Calculated properties

InAl2GaP3As in #38 was studied in HSE06, where its ρ equals 3.780 g/cm³, its ⟨dNN⟩ equals 2.398 Å, its a-axis lattice constant equals 3.981 Å, its b lattice parameter equals 7.976 Å, its unit cell dimension c equals 11.24 Å and its mean separation ⟨d⟩ between gallium and its 4 closest neighbors equals 2.427 Å.
Within LDA, Sb3GaS4Te2 in #8 (on the lattice of In3GaS4Te2) is found to have a calculated bandgap of 0.00 eV.
HfTaW2Si2 in #42 was studied in revTPSS (remark: doubtful: it includes the strain energy of another functional's geometry), where its ΔHf equals -0.44 eV per atom.
Be5Ti in #191 (on the lattice of Be5Hf) was studied in PBEsol, where its phonon resistivity ρph perpendicular to c at T = 300 K equals 29.92 uOhm cm, its phonon-limited resistivity along the c axis at 300 K equals 30.06 uOhm cm, its electron-phonon coupling parameter equals 0.311 and its electron mean free path at 300 K equals 7.526 nm.
Sr3ZnIn2 in #123 was studied in PET-OMat-S (machine-learned potential), where its shear modulus (VRH average) equals 17.45 GPa, its E_Hill equals 43.11 GPa, its second-order elastic constant C11 equals 43.09 GPa, its second-order elastic constant C12 equals 13.55 GPa, its second-order elastic constant C13 equals 22.51 GPa and its second-order elastic constant C33 equals 42.40 GPa.
Fe3CoMn2 in #123 (at 10 GPa) was studied in r2SCAN (remark: doubtful), where its lowest ω_opt(Γ) (< 0 if imaginary) equals 104.6 cm-1.
Within PBEsol, RbKS5 in #8 (at 4.5 GPa) (remark: doubtful) is found to have a static dielectric constant of 7.2.
Within WC, BaY3Pd in #221 is found to have a volume per atom of 33.8 A^3/atom.
SrFeCoSi2 in I-4m2 (+0.75% biaxial strain in the (001) plane) was studied in WC, where its density of electronic states g(E) within roughly 0.2 eV on either side of the Fermi level equals 0.579 states/eV per atom.
Mo2ReS5Te in #8 was studied in r2SCAN+D3(BJ), where its density of electronic states g(E) within roughly 0.4 eV on either side of the Fermi level equals 0.314 states/eV per atom.
Within r2SCAN+SOC, TiSi4TaC6 in P3m1 (+1.2% biaxial strain in the (10-10) plane) is found to have a volume per atom of 11.6 A^3/atom.
BaSrMgWO6 in #216 (at 7.5 GPa) was studied in r2SCAN, where its calculated bandgap equals 3.33 eV.
When unstrained YNbO4 (monoclinic fergusonite, C2/c) is measured, the band gap is 4.55 eV (powder, UV-vis diffuse reflectance). Within DD-r2SCANH, YNbO4 in Cmc21 (on the lattice of LaNbO4) is found to have a calculated min. direct gap of 5.362 eV.
Co4Si in #87 (-0.5% uniaxial strain along [001]) was studied in HSE06, where its volume per atom equals 11.4 A^3/atom.
CsCl-type RuSi was studied in LDA, where its volume per atom equals 12.1 A^3/atom.
Within LDA, Mg2Cd3ZnTe6 in #21 is found to have a volume per atom of 32.3 A^3/atom.
Within LDA, Zn6SeTe5 in #156 is found to have a ΔHf of -0.45 eV per atom.
Tl3VSe4 in I-43m was studied in HSE06, where its a-axis lattice constant equals 7.871 Å, its ρ equals 6.673 g/cm³ and its ⟨dNN⟩ equals 2.621 Å.
BeZn2CdSe4 in #111 (on the lattice of BeZn2CdS4) was studied in r2SCAN, where its static dielectric constant equals 8.2.
Mg2Y3Lu in #123 was studied in PBEsol (remark: without LO-TO splitting), where its highest Γ-point phonon frequency equals 225 cm-1.
ScBiS2 in #15 was studied in r2SCAN, where its a-axis lattice constant equals 16.94 Å, its b lattice parameter equals 3.685 Å, its unit cell dimension c equals 6.394 Å, its ρ equals 5.334 g/cm³, its ⟨dNN⟩ equals 2.611 Å and its angle between the a and c axes of the conventional cell equals 97.19 deg.
Within WC, LaAu2Zn2 in #139 (+0.5% uniaxial strain along [001]) is found to have a density of electronic states g(E) within roughly 0.2 eV on either side of the Fermi level of 0.574 states/eV per atom, a strain energy of -0.047 meV atom⁻¹ and a uniaxial stress (tension positive) of 0.175 GPa.
Within r2SCAN0, Y2S2BrI in #25 is found to have a calculated bandgap of 4.64 eV.
CsNa2Bi in Pmmn (at 6 GPa) was studied in PBEsol, where its volume per atom equals 27.0 A^3/atom.
In2Ga4AlP7 in #44 (-2% uniaxial strain along [100]) was studied in r2SCAN (remark: without LO-TO splitting), where its highest Γ-point phonon frequency equals 460 cm-1.
Within HSE06, VGeAs in #107 is found to have a ΔHf of -0.22 eV per atom.
Within PBEsol, VBiO5 in #15 (+1.5% biaxial strain in the (001) plane) is found to have a volume per atom of 16.2 A^3/atom.
Within BEEF-vdW, Mg2Ga2PN in Imma (remark: doubtful: the cell and its end members may not have kept one structure) is found to have an E_mix (ref. MgGaN and MgGaP, both P4/nmm) of 99.30 meV atom⁻¹.
SrCa2F6 in #162 (+0.8% biaxial strain in the (0001) plane) was studied in LDA (VWN), where its calculated bandgap equals 6.33 eV.
HfZr5Rh4Cu2 in #107 was studied in r2SCAN, where its ρ equals 9.309 g/cm³, its ⟨dNN⟩ equals 2.811 Å, its a-axis lattice constant equals 4.665 Å, its unit cell dimension c equals 19.23 Å, its mean separation ⟨d⟩ between hafnium and its 8 closest neighbors equals 2.804 Å and its mean separation ⟨d⟩ between zirconium and its 8 closest neighbors equals 2.836 Å.
Au5GeSb in #123 was studied in PBEsol, where its lowest ω_opt(Γ) (< 0 if imaginary) equals 20.03 cm-1, its phonon resistivity ρph perpendicular to c at T = 300 K equals 24.19 uOhm cm, its phonon-limited resistivity along the c axis at 300 K equals 48.23 uOhm cm, its electron-phonon coupling parameter equals 0.628 and its electron mean free path at 300 K equals 6.134 nm.
NbNiCo4 in #216 was studied in r2SCAN, where its volume per atom equals 12.0 A^3/atom.